{"compound": "lanthanum zirconium oxide pyrochlore", "measured": "shear modulus 94.2 GPa (pyrochlore, ceramic, 298 K, fully dense value, ultrasonic pulse-echo), Young's modulus 236.2 GPa (polycrystal, 95.5% dense, pulse-echo), Poisson's ratio 0.28", "method": "LAK", "isotropic shear modulus [GPa]": 87.5, "isotropic Young's modulus [GPa]": 223, "isotropic Poisson's ratio": 0.274, "elastic constant C11 [GPa]": 276, "elastic constant C12 [GPa]": 109, "elastic constant C13 [GPa]": 109}
{"compound": "crednerite (MnCuO2)", "method": "r2SCAN+D3", "isotropic shear modulus [GPa]": 45.2, "isotropic Young's modulus [GPa]": 122, "isotropic Poisson's ratio": 0.349, "elastic constant C11 [GPa]": 138, "elastic constant C12 [GPa]": 61.9, "elastic constant C13 [GPa]": 97.1}
{"compound": "wurtzite ZnS", "space_group": "P63mc", "measured": "shear modulus 33.3 GPa (single crystal), Young's modulus 87.3 GPa (single crystal), Poisson's ratio 0.31 (single crystal), C11 122 GPa (single crystal, ultrasonic), C12 59 GPa (single crystal, ultrasonic), C13 45 GPa (single crystal, ultrasonic)", "method": "AM05", "isotropic shear modulus [GPa]": 34.9, "isotropic Young's modulus [GPa]": 90.7, "isotropic Poisson's ratio": 0.299, "elastic constant C11 [GPa]": 124, "elastic constant C12 [GPa]": 55.7, "elastic constant C13 [GPa]": 42.4}
{"compound": "YAB (YAl3(BO3)4)", "space_group": "R32", "measured": "C11 404.7 GPa (295 K, ultrasonic pulse-echo), C12 211.4 GPa (295 K, ultrasonic pulse-echo), C13 97.5 GPa (295 K, ultrasonic pulse-echo)", "method": "r2SCAN+rVV10", "isotropic shear modulus [GPa]": 91.7, "isotropic Young's modulus [GPa]": 240, "isotropic Poisson's ratio": 0.308, "elastic constant C11 [GPa]": 422, "elastic constant C12 [GPa]": 216, "elastic constant C13 [GPa]": 102}
{"compound": "paraelectric antimony sulfide iodide", "space_group": "#62", "method": "AM05", "isotropic shear modulus [GPa]": 5.31, "isotropic Young's modulus [GPa]": 12.2, "isotropic Poisson's ratio": 0.152, "elastic constant C11 [GPa]": 9.7, "elastic constant C12 [GPa]": 0.9, "elastic constant C13 [GPa]": 1.0}
{"compound": "zinc-blende cadmium(II) telluride", "space_group": "#216", "measured": "shear modulus 13.9 GPa (polycrystal), Young's modulus 37 GPa (zincblende), Poisson's ratio 0.41 (zincblende), C11 53.5 GPa (cubic), C12 36.9 GPa (300 K)", "method": "GGA-PBEsol", "isotropic shear modulus [GPa]": 14.1, "isotropic Young's modulus [GPa]": 38.1, "isotropic Poisson's ratio": 0.346, "elastic constant C11 [GPa]": 52.7, "elastic constant C12 [GPa]": 35.6, "elastic constant C13 [GPa]": 35.6}
{"compound": "pentatitanium trisilicide (Ti5Si3)", "space_group": "#193", "measured": "shear modulus 96 GPa (single crystal, Hill average of elastic constants measured by resonance), Young's modulus 234 GPa (single crystal, Hill average of elastic constants measured by resonance), Poisson's ratio 0.22 (hexagonal D88 (Mn5Si3 type), single crystal, derived from measured single-crystal elastic constants), C11 285 GPa (hexagonal Ti5Si3, 298 K), C12 106 GPa (single crystal, rectangular parallelepiped resonance), C13 53 GPa", "method": "OFR2", "isotropic shear modulus [GPa]": 100, "isotropic Young's modulus [GPa]": 246, "isotropic Poisson's ratio": 0.225, "elastic constant C11 [GPa]": 300, "elastic constant C12 [GPa]": 119, "elastic constant C13 [GPa]": 56.2}
{"compound": "sillenite-type bismuth silicon oxide", "measured": "shear modulus 33 GPa, Young's modulus 84 GPa, Poisson's ratio 0.28, C11 128 GPa (cubic, single crystal), C12 28 GPa (295 K)", "method": "HSEsol", "isotropic shear modulus [GPa]": 33.9, "isotropic Young's modulus [GPa]": 87.0, "isotropic Poisson's ratio": 0.284, "elastic constant C11 [GPa]": 139, "elastic constant C12 [GPa]": 31.5, "elastic constant C13 [GPa]": 31.5}